Calculated properties

crystal & symmetry & case & theory & result & observed \\
\hline
1T-tantalum diselenide & - & - & PBE+D3(BJ) & volume 21.0 Å³ per atom & TaSe2 (P63/mmc): volume 21.58 Å³/atom (diffraction) \\
Ga6In2TeSe7 & P3m1 & sheared by +5.4% between the [1-100] and [0001] axes & PET-OMAD-S+D3(BJ) (machine-learned potential) & elastic strain energy -0.611 meV atom⁻¹; σ_shear -0.213 GPa & - \\